Computed values

AlSc4N5 (I4/m), (100) surface, 13.9 Å film by HSE06 → theoretical direct band gap 1.866 eV
zinc-blende CdSe (F-43m), (110) surface, 4.4 Å film by PBEsol → theoretical direct band gap 1.976 eV; vs measured: bulk CdSe (zincblende, F-43m): band gap = 1.67 eV
SrZnPF, (100) film, about 8 Å thick, with Cd for the outermost Zn by HSE06@PBE → theoretical direct band gap 1.091 eV
cubic double perovskite barium yttrium tantalate(110), 6.0 Å thick film by HSE06@PBE → theoretical direct band gap 3.628 eV; vs measured: bulk Ba2YTaO6 (Fm-3m): band gap = 4.6 eV (powder, diffuse reflectance)
zinc-blende cadmium telluride(110), 9.4 Å thick film by PBE0@PBE → theoretical direct band gap 2.721 eV; vs measured: bulk CdTe (F-43m): band gap = 1.44 eV (298 K)
alpha-lithium aluminate(11-20) (R-3m), 8.4 Å thick film by HSE06@PBE → theoretical direct band gap 5.178 eV
ScGeBiTe4 (R3m), freestanding sheet, 1-layer by r²SCAN+rVV10 → theoretical direct band gap 1.053 eV
zinc-blende AlP (F-43m), (110) surface, 11.7 Å film by HSE06@PBE → theoretical direct band gap 2.494 eV; vs measured: bulk AlP (F-43m): smallest direct gap = 3.62 eV (experimental value from Madelung's handbook)
NaScSTe(11-20) (R3m), 6.0 Å thick film by BLYP → theoretical direct band gap 0.969 eV
vacancy-ordered double perovskite Cs2SnCl6 (Fm-3m) by HSE06@PBE → theoretical direct band gap 4.043 eV; vs measured: band gap = 3.9 eV (vacancy-ordered double perovskite)
beta-magnesium chloride, freestanding sheet, 3 ML by HSE06@PBE → theoretical direct band gap 7.132 eV; vs measured: bulk MgCl2 (R-3m): band gap = 9.2 eV
In2AlAs3(100) (I-4m2), 4.2 Å thick film by HSE06@PBE → theoretical direct band gap 2.231 eV